Computed values

As measured, BP (F-43m) has an electronic permittivity of 8.2 (zinc-blende). Calculations on c-boron monophosphide with HSE06+D3 yield an electronic permittivity of 8.34.

With DFT-r2SCAN, we obtain for double perovskite Sr<sub>2</sub>InNbO<sub>6</sub> [#14] (on the r2SCAN+rVV10 structure) an electronic permittivity of 4.32.

Experimentally, AlN (P63mc) has an electronic permittivity of 4.6. With revPBE, we obtain for wurtzite AlN [P63mc] an electronic permittivity of 4.57.

In experiments on CdSe (P63mc), the electronic permittivity is 5.8 (wurtzite). Calculations on wurtzite cadmium(II) selenide with DFT (LDA) yield an electronic permittivity of 8.19.

When BPO4 (I-4) is measured, the electronic permittivity is 2.7 (tetragonal I-4, single crystal, in the basal plane, 300 K, FTIR reflectivity). Calculations on cristobalite-type boron orthophosphate (on the r2SCAN structure) with DFT-HSE06 (remark: on the structure from r²SCAN) yield an electronic permittivity of 2.49.

Calculations on α-dibismuth trimolybdenum dodecaoxide with revPBE yield an electronic permittivity of 3.37.

In the lab, KMgF3 (Pm-3m) shows an electronic permittivity of 1.85 (single crystal, infrared reflectivity at room temperature). Calculations on perovskite potassium trifluoromagnesate [#221] with r2SCANh yield an electronic permittivity of 2.00.

With revPBE, we obtain for calcium metavanadate [#12] (remark: it relaxed far from the starting structure) an electronic permittivity of 3.67.